crystal, space group, case, functional, remark, result, measured
Zn₃CdO₄, P4̄m2, -, DFT (PBEsol), -, elastic constant C33 161.1 GPa; elastic constant C44 43.62 GPa; Poisson's ratio (Hill average) 0.394; longitudinal speed of sound in a polycrystal 5.372 km/s; transverse speed of sound in a polycrystal 2.244 km/s; elastic Debye temperature 323.6 K, -
SnZnMn₆N₂, P4/mmm, -, MS1, -, net moment 1.88 μB per atom, -
C₃H₉ClGe, P2₁/m, same cell size and shape as C₃H₉ClSi, HSE06+BSE, -, binding energy of the lowest direct exciton 1.908 eV; energy of the lowest bright exciton 4.951 eV; refractive index at 589 nm with excitons 1.737, -
Hg₃Cd₅Se₆Te₂, R3m, -, HISS, -, volume 30.1 Å³ per atom, -
Mn₃Mg₃Se₂Te₄, P3m1, -, DFT (PBEsol), -, net moment 1.24 μB per atom, -
CBrN, Pmmn, (010) plane strained biaxially by -1.6%, HSE06+D3, -, "calculated smallest direct gap 6.510 eV; energy relative to the unstrained cell 1.665 meV/atom; mean in-plane stress, positive in tension -0.612 GPa", -
PbCd3S4, Pm, -, hybrid DFT (HSE06), doubtful: two programs disagree under PBEsol, calculated band gap 1.68 eV, -
HfCo2Sn, P42/mmc, -, PET-OMat-S (machine-learned potential), -, volume 15.6 Å³ per atom, HfCo2Sn (Fm-3m): volume 15.03 Å³/atom (diffraction)
GaInLu₂, P4/mmm, -, hybrid DFT (HSE06), -, volume 23.3 Å³ per atom, -
AgLiC₂, P6̄m2, (0001) plane strained biaxially by +3%, TPSS, -, calculated smallest direct gap 2.529 eV, -
AlZnRh₄Sc₂, R3̄m, same cell size and shape as Sc₂Rh₄ZnSn, DFT (r2SCAN), -, mean distance to the nearest neighbour 2.696 Å; mean distance from the Al site to its 8 nearest neighbours 2.699 Å, -
Al₂Mg₂Se₅, P3̄m1, -, HSE06+D3, -, volume 23.1 Å³ per atom, -